First-principles data

| Crystal | Symmetry | System | measured | Theory | Remark | Result |
|---|---|---|---|---|---|---|
| trigonal HfZrN | P3m1 | - | - | r2SCAN meta-GGA | - | net magnetic moment μ 0.1 μB per atom |
| rhombohedral UVC<sub>2</sub> | R-3m | - | - | r2SCAN meta-GGA | - | ρ<sub>calc</sub> 11.20 g cm⁻³; cohesive energy per atom 6.71 eV atom⁻¹; electronic density of states at the Fermi level N(E<sub>F</sub>) 0.585 per eV per atom |
| EuIn2 | P63/mmc | (10-12) surface | - | r2SCAN meta-GGA | - | E<sub>surf</sub> 0.8 J/m² |
| orthorhombic PbTiO<sub>4</sub> | Cmmm | - | - | HSE06 hybrid DFT | - | net magnetic moment μ 0.0 μB per atom |
| orthorhombic ordered TiGe<sub>0.5</sub>Si<sub>1.5</sub> | Pmmn | - | - | DFT (PBEsol) | - | ρ<sub>calc</sub> 4.87 g cm⁻³; ΔE vs. competing phases 11 meV atom⁻¹; electronic density of states at the Fermi level N(E<sub>F</sub>) 0.24 per eV per atom |
| monoclinic Sn<sub>23</sub>Ge<sub>8</sub>RuTe<sub>32</sub> | Cm | - | - | r2SCAN+rVV10 | - | enthalpy of formation -0.2 eV atom⁻¹ |
| Hf2GaC | P63/mmc | interstitial P | - | r2SCAN meta-GGA | - | change in total cell magnetisation on addition of one phosphorus atom 0.00 Bohr magnetons |
| wolframite InTaO<sub>4</sub> | P2/c | - | - | r2SCAN meta-GGA | - | ρ<sub>calc</sub> 8.22 g cm⁻³; ΔE vs. competing phases -59 meV atom⁻¹; cohesive energy per atom 6.22 eV atom⁻¹ |
| orthorhombic Li<sub>2</sub>BeSiO<sub>4</sub> | C222<sub>1</sub> | - | - | HSE06 hybrid DFT | - | calculated smallest direct gap 7.73 eV |
| β-YAl<sub>3</sub> | - | - | - | r2SCAN meta-GGA | - | volume per atom 19 Å^3/atom |
| rhombohedral LiTaTeO<sub>6</sub> | R3 | element: Cu | - | HSE06 hybrid DFT | - | mean copper binding energy at interstitial sites -0.34 eV; relative volume change on filling with copper 31.3 %; calculated electronic band gap with the voids filled by Cu atoms 2.98 eV |
| SrMg<sub>2</sub> Laves phase | - | - | formation enthalpy = -21.3 kJ/mol (MgZn2 type (C14), 298 K) | DFT (PBEsol) | - | enthalpy of formation -0.1 eV atom⁻¹ |
| chalcopyrite CuBS<sub>2</sub> | - | start: HSE06 | band gap = 3.61 eV (powder, UV-Vis diffuse reflectance) | G0W0@HSE06 | - | min. E<sub>g</sub>^dir (G0W0, HSE06 start) 2.90 eV; E<sub>g</sub>^dir − E<sub>g</sub> (HSE06+G0W0) 0.00 eV |
| KP | P212121 | - | - | HSE06 hybrid DFT | - | calculated band gap 1.8 eV |
| rhombohedral Li<sub>2</sub>ZrWO<sub>6</sub> (10-14) surface | R3 | - | - | r2SCAN meta-GGA | with the H2O split | E<sub>ads</sub>(H<sub>2</sub>O) on a metal or metalloid ion -2.07 eV; E<sub>ads</sub>(H<sub>2</sub>O) − E<sub>ads</sub>(NH<sub>3</sub>) on a metal or metalloid ion -0.33 eV |
| Sr16Nb7AsO24N8 | Amm2 | - | - | r2SCAN meta-GGA | - | net magnetic moment μ 0.0 μB per atom |
| SrI2-type CaCl<sub>2</sub> | - | - | - | r2SCAN meta-GGA | - | bulk modulus 37 GPa |
| rhombohedral Y<sub>2</sub>PI<sub>2</sub> | R-3m | - | - | r2SCAN+D4 | - | bulk modulus 28 GPa |
| triclinic Li<sub>12</sub>Pa<sub>3</sub>WSe<sub>16</sub> | P1 | - | - | r2SCAN meta-GGA | the magnetic order is undecided | net magnetic moment μ 0.0 μB per atom |
| tetragonal AgMg<sub>2</sub>GaSe<sub>4</sub> (110) surface | I-42m | atoms: as cut, against: ZnSe | - | r2SCAN meta-GGA | from the mean of two faces 1.0 eV apart | VBM depth below vacuum (semi-local functional) 5.41 eV; electron affinity (semilocal DFT) 3.42 eV |
| orthorhombic Nb<sub>2</sub>N<sub>3</sub> | Pnma | Pd in dilute solid solution | - | r2SCAN meta-GGA | - | solution energy of Pd relative to its pure element 3.10 eV; Pd solution enthalpy at saturation 3.10 eV; Pd solute misfit volume ΔV 3.8 Å3 |
| tetragonal ordered CdSe<sub>0.8</sub>S<sub>0.2</sub> | I-4m2 | - | - | r2SCAN meta-GGA | - | enthalpy of formation -0.8 eV atom⁻¹ |
| Ag8In2Ga | C2/m | - | - | r2SCAN meta-GGA | - | net magnetic moment μ 0.0 μB per atom |
| orthorhombic Pt<sub>2</sub>NiSi | Pnma | - | - | r2SCAN meta-GGA | - | calculated band gap 0.0 eV |